DFT results

Measurements on Al2 Cu1 (I4/mcm) find a volume of 14.96 Å³/atom (diffraction). When trigonal Al2 Cu1 (P-3m1, #164) is calculated with PET-OMat-S (machine-learned potential), the cell volume per atom is 14.7 Å³/atom.
We ran PBEsol on the (11-20) face of rhombohedral C2 Nb1 Ti1 (R-3m, #166) (6.2 Å thick film) and found that its work function φ is 4.00 eV.
We ran r2SCAN+rVV10 on the (111) face of cubic Rb2Se (9.2 Å thick film) and found that its computed electronic band gap is 2.14 eV.
When the (11-20) surface of CuPt-ordered GaAlAs2 (R3m) (6.0 Å film) is calculated with r2SCAN (remark: doubtful: it includes the strain energy of another functional's geometry), the surface energy σ is 0.84 J/m2.